{"formula": "ZrCu₄Mg", "sg": "F4̄3m", "xc": "HSE06", "average volume per atom [A^3/atom]": 14.7}
{"formula": "TiTe2", "sg": "Cmce", "xc": "r²SCAN+rVV10", "average volume per atom [A^3/atom]": 28.4, "measured": "TiTe2 (P-3m1): volume = 26.76 Å³/atom (diffraction)"}